With SevenNet-l3i5 (machine-learned potential), we obtain for Mn2CoPd (space group P4/mmm) (remark: without LO-TO splitting) a highest zone-center phonon frequency of 303 cm-1. Calculations on Na2PdF6 (space group Fm-3m) with GGA-PBEsol (remark: without LO-TO splitting) yield a highest zone-center phonon frequency of 620 cm-1. Calculations on ordered Hf<sub>0.5</sub>Zr<sub>1.5</sub>NbN<sub>3</sub> (space group P3m1, #156) with PET-OMat-S (machine-learned potential) (remark: without LO-TO splitting) yield a highest zone-center phonon frequency of 523 cm-1. With GGA-PBEsol, we obtain for BaCd<sub>2</sub>Sb<sub>2</sub> (barium cadmium antimonide) (space group P-3m1, #164) (remark: without LO-TO splitting) a highest zone-center phonon frequency of 139 cm-1. Calculations on ordered Sn<sub>0.5</sub>Ge<sub>0.25</sub>Si<sub>0.25</sub>S<sub>2</sub> (space group Cmm2, #35) with MACE-MPA-0 (machine-learned potential) (remark: without LO-TO splitting) yield a highest zone-center phonon frequency of 351 cm-1. Calculations on InAl<sub>2</sub>N<sub>3</sub> (indium aluminum nitride) (space group Immm, #71) with GGA-PBEsol (remark: without LO-TO splitting) yield a highest zone-center phonon frequency of 666 cm-1. Calculations on a nanosheet of LaTe<sub>3</sub> (lanthanum telluride) with r²SCAN (remark: without LO-TO splitting) yield a highest zone-center phonon frequency of 208 cm-1. With MACE-MPA-0 (machine-learned potential), we obtain for Sr<sub>2</sub>SnZrO<sub>6</sub> (strontium tin zirconium oxide) (space group I4/m, #87) (remark: without LO-TO splitting) a highest zone-center phonon frequency of 728 cm-1. With SevenNet-0 (machine-learned potential), we obtain for Sn<sub>2</sub>Ge<sub>3</sub>Pb<sub>3</sub> (space group Pm, #6) (remark: without LO-TO splitting) a highest zone-center phonon frequency of 190 cm-1. Calculations on GaAlP2 (space group P3m1) (-0.8% uniaxial strain along [0001]) with GGA-PBE (remark: without LO-TO splitting) yield a highest zone-center phonon frequency of 428 cm-1. Calculations on TlKPb<sub>2</sub>I<sub>6</sub> (thallium potassium lead iodide) (space group P4/mmm, #123) with GGA-PBEsol (remark: without LO-TO splitting) yield a highest zone-center phonon frequency of 123 cm-1. With SevenNet-l3i5 (machine-learned potential), we obtain for AlNO<sub>4</sub> (space group P3<sub>2</sub>21, #154) (remark: without LO-TO splitting) a highest zone-center phonon frequency of 1092 cm-1. With r2SCAN+rVV10, we obtain for HfZrS3Se (space group P3m1) (remark: without LO-TO splitting) a highest zone-center phonon frequency of 336 cm-1. When MgO (rocksalt, Fm-3m) is measured, the highest zone-centre phonon is 396 cm⁻¹ (single crystal, 300 K, infrared spectroscopic ellipsometry). Calculations on wurtzite MgO with PBEsol+U (remark: without LO-TO splitting) yield a highest zone-center phonon frequency of 526 cm-1. With GGA-PBEsol, we obtain for ordered In<sub>0.25</sub>Al<sub>0.75</sub>N (space group P3m1, #156) (keeping the InGa<sub>3</sub>N<sub>4</sub> lattice) (remark: without LO-TO splitting) a highest zone-center phonon frequency of 752 cm-1. Experiment gives BaF2 (Fm-3m) a highest zone-centre phonon of 240.9 cm⁻¹ (fluorite, single crystal, 300 K, Raman spectroscopy). With GGA-PBE, we obtain for frankdicksonite (BaF<sub>2</sub>) (remark: without LO-TO splitting) a highest zone-center phonon frequency of 230 cm-1. With MACE-MPA-0 (machine-learned potential), we obtain for the Ti-Ir-Ag compound Ti<sub>4</sub>IrAg<sub>3</sub> (space group P4/mmm, #123) (remark: without LO-TO splitting) a highest zone-center phonon frequency of 218 cm-1. Experimentally, KCl (Fm-3m) at ambient pressure has a highest zone-centre phonon of 145.4 cm⁻¹. With optB88-vdW, we obtain for KCl (potassium chloride) (at a pressure of 2 GPa) (remark: without LO-TO splitting) a highest zone-center phonon frequency of 179 cm-1. Calculations on ordered Sn<sub>0.5</sub>Ge<sub>0.5</sub>S (space group Pmn2<sub>1</sub>, #31) (at a pressure of 4 GPa) with rVV10 (remark: without LO-TO splitting) yield a highest zone-center phonon frequency of 298 cm-1. Calculations on B2 NiZn (-3.6% strain along the [001] axis, no transverse cell relaxation) with GGA-PBE (remark: without LO-TO splitting) yield a highest zone-center phonon frequency of 257 cm-1. With MACE-MPA-0 (machine-learned potential), we obtain for the Cd-Bi compound Cd<sub>2</sub>Bi (space group P6<sub>3</sub>/mmc, #194) (remark: without LO-TO splitting) a highest zone-center phonon frequency of 100 cm-1. With SevenNet-0 (machine-learned potential), we obtain for Hf<sub>5</sub>CN<sub>4</sub> (space group R-3m, #166) (remark: without LO-TO splitting) a highest zone-center phonon frequency of 539 cm-1. Calculations on InBP2 (space group P-4m2) with r²SCAN (remark: without LO-TO splitting) yield a highest zone-center phonon frequency of 645 cm-1. As measured, CdF2 (Fm-3m) has a highest zone-centre phonon of 315 cm⁻¹ (300 K, Raman scattering). Calculations on CdF<sub>2</sub> (cadmium fluoride) (space group P3<sub>1</sub>21, #152) with GGA-PBEsol (remark: without LO-TO splitting) yield a highest zone-center phonon frequency of 396 cm-1.